Q: What does PBE+D3(BJ) give for 2H-GaP (biaxially strained by +1.5% in the (11-20) plane)?
A: The calculated bandgap energy is 1.32 eV.
Experiment gives GaP (wurtzite, P63mc) a band gap of 2.13 eV (nanostructure, 4 K).

Q: What does LDA (VWN) give for AlMn2B2 MAB phase?
A: The calculated bandgap energy is 0.00 eV.
Experiment gives it a band gap of 0 eV (metallic, no gap).

Task: estimate the PW91 result for AgCsO [I4/mmm, no. 139] (initial symmetry I4/m).
Answer: calculated bandgap energy 1.46 eV

Q: What does LDA (VWN) give for AlMn2Nb [Fm-3m, no. 225] (keeping the NbRu2Al lattice)?
A: The calculated bandgap energy is 0.00 eV.

Task: estimate the DFT (PBE) result for GaAl7N4P4 [Pm, no. 6].
Answer: calculated bandgap energy 0.00 eV

Q: What does PBE+D4 give for Ga5In3TeSe7 [Cm, no. 8] (biaxially strained by +2.4% in the (100) plane) (remark: doubtful: the gap is so narrow that the bands may be crossed or inverted)?
A: The calculated bandgap energy is 0.07 eV.

Q: What does r2SCAN meta-GGA give for CrSi [P213, no. 198]?
A: The calculated bandgap energy is 0.00 eV.
Experimentally, it has a band gap of 0 eV (metallic, no gap).

Q: What does LDA (VWN) give for Ni4Mn [R-3m, no. 166]?
A: The calculated bandgap energy is 0.00 eV.

Task: estimate the DFT-LDA result for willemite-II Si3N4 [I-43d, no. 220] (ε_[001] = +0.8%, uniaxial).
Answer: calculated bandgap energy 3.88 eV
In the lab, unstrained Si3N4 (amorphous) shows a band gap of 5.0 eV (approximate value).

Task: estimate the PBE0@PBE result for SnCs2GeI6 [P4/m, no. 83].
Answer: calculated bandgap energy 1.30 eV
When SnCs2GeI6 (alloy, R3m) is measured, the band gap is 1.5 eV (film, optical absorption).

Q: What does DFT (PBE) give for Ga3LuO6 [Cm, no. 8] (biaxially strained by -1.2% in the (010) plane)?
A: The calculated bandgap energy is 2.31 eV.

Task: estimate the PBE0@PBE result for Sn5Ge3O8 [Cm].
Answer: calculated bandgap energy 2.90 eV

Task: estimate the DFT (PBEsol) result for K2FeCoSe4 [C2] (+2.4% biaxial strain in the (001) plane).
Answer: calculated bandgap energy 0.00 eV

Q: What does DFT-LDA give for WZrC2 [Pmm2, no. 25] (ε_[001] = -2%, uniaxial)?
A: The calculated bandgap energy is 0.00 eV.

Q: What does DFT-LDA give for In2SiS [R3m, no. 160]?
A: The calculated bandgap energy is 0.00 eV.

Task: estimate the DFT (PBE) result for Bi2Mg2Ba [P-3m1, no. 164].
Answer: calculated bandgap energy 0.41 eV

Task: estimate the vdW-DF-cx result for In5Sb4As [R3m, no. 160].
Answer: calculated bandgap energy 0.00 eV

Q: What does HSE06@PBE give for ZnSe [F-43m] (on the lattice of ZnS)?
A: The calculated bandgap energy is 3.15 eV.
Measurements on unstrained ZnSe (wurtzite, P63mc) find a band gap of 2.8 eV.

Task: estimate the HSE06@PBE result for HfSi3O8 [Fmm2, no. 42] (at a pressure of 6 GPa).
Answer: calculated bandgap energy 6.57 eV

Task: estimate the HSE06 hybrid DFT result for BaSr2Ti3O9 [P4/mmm].
Answer: calculated bandgap energy 3.27 eV

Q: What does HSE06 hybrid DFT give for Zn2SeTe [Amm2, no. 38]?
A: The calculated bandgap energy is 0.00 eV.
In the lab, ZnSe0.5Te0.5 (alloy, F-43m) shows a band gap of 2.3 eV.

Q: What does DFT (PBEsol) give for an atomically thin sheet of Hf2TeSeS2 (+0.5% in-plane biaxial strain)?
A: The calculated bandgap energy is 0.44 eV.

Q: What does HSEsol give for MgAl2TiO6 [R-3]?
A: The calculated bandgap energy is 4.90 eV.

Task: estimate the DFT (PBE) result for FeAlBi2O6 [Cm, no. 8] (keeping the Bi2RuFeO6 lattice).
Answer: calculated bandgap energy 0.00 eV

Task: estimate the HSE06@PBE result for a sheet of W3S4Se2.
Answer: calculated bandgap energy 2.39 eV

Task: estimate the WC result for Cs2CuScCl6 [P-3m1].
Answer: calculated bandgap energy 1.76 eV

Task: estimate the mBJ result for AgTlI2 [I4/mcm] (+1% biaxial strain in the (001) plane).
Answer: calculated bandgap energy 1.95 eV

Q: What does SCAN give for VHgPb3P4 [P-43m, no. 215] (at a pressure of 8 GPa)?
A: The calculated bandgap energy is 0.00 eV.

Task: estimate the PBE+U result for LuBO3 [Pnma, no. 62] (at a pressure of 3 GPa).
Answer: calculated bandgap energy 4.87 eV

Q: What does DFT (PBE) give for TiHf3N4 [Pm-3m, no. 221]?
A: The calculated bandgap energy is 0.00 eV.

Task: estimate the optB88-vdW result for HfSnS2Te2 [P3m1] (+1% biaxial strain in the (0001) plane).
Answer: calculated bandgap energy 0.00 eV

Task: estimate the TPSS result for Ge3Si [P-4m2, no. 115] (+4.5% [100]/[001] shear strain).
Answer: calculated bandgap energy 0.00 eV